Computed values

hexagonal LaAuIn [#194], spin-paired calculation
functional: DFT-PBE
V/N: 26 A^3/atom
measured: LaAuIn (P-62m): volume = 24.79 Å³/atom (diffraction)

monoclinic Sr4SiI3Br [#12]
functional: DFT-HSE06
calculated direct band gap: 0.82 eV

ScRh3B [Pm-3m], compare: mixture
functional: LDA against the same mixture
formation energy with respect to competing phases (LDA): -14 meV per atom

cubic Fe2HfSi [#225]
functional: DFT-r2SCAN
V/N: 13 A^3/atom

orthorhombic HfCuGe [#62]
functional: DFT-r2SCAN
ρ: 11.10 g/cc
decomposition energy (negative if stable): 16 meV per atom
cohesive energy: 5.25 eV atom⁻¹
N(EF): 0.40 per eV per atom

monoclinic zinc sulfate (ZnSO4) [#7]
functional: DFT-PBE
ρ: 2.84 g/cc
decomposition energy (negative if stable): -60 meV per atom
cohesive energy: 4.18 eV atom⁻¹
measured: ZnSO4 (Pnma): density = 3.8 g/cm³, cohesive energy = 2389 kJ/mol (standard enthalpy of atomisation at 298 K)

monoclinic zirconia [#14]
functional: DFT-PBE
V/N: 12 A^3/atom
measured: volume = 11.72 Å³/atom (diffraction)

tetragonal Rb2NiI4 [#123]
functional: r2SCAN+rVV10
V/N: 43 A^3/atom

La2Fe5Ni12 [C2/m]
functional: DFT-r2SCAN
site magnetic moment (max.): 3.06 μ_B
saturation magnetisation μ_0M_s: 0.94 T
Fermi-level spin polarization magnitude: 54 %
energetic preference for ferromagnetism over the lowest-lying alternative ordering: 32 meV per magnetic atom

rhombohedral CsRbZrF6 [#146]
functional: DD-r2SCANH with spin-orbit coupling
calculated Eg: 13.1 eV

YAu4 [I4/m]
functional: DFT-r2SCAN
V/N: 19 A^3/atom

tetragonal Cu2ScF7 [#139]
functional: DFT-r2SCAN
total magnetic moment per atom: 0.0 μ_B/atom

orthorhombic CsRbKTe3 [#38]
functional: DFT-r2SCAN
ΔHf: -1.0 eV atom⁻¹

tavorite-type iron fluorosulfate [#15], transition: Néel
functional: r2SCAN+U fit to orders, Monte Carlo
Néel temperature from energy mapping: 115 K
measured: Néel temperature = 100 K (by magnetic susceptibility)

chalcopyrite magnesium silicon arsenide [#122]
functional: diffusion Monte Carlo on cohesion (with LDA's fixed nodes)
cohesive energy E_coh from diffusion quantum Monte Carlo: 3.44 eV atom⁻¹

tetragonal BeNiS2 [#131]
functional: r2SCAN+rVV10
total magnetic moment per atom: 0.0 μ_B/atom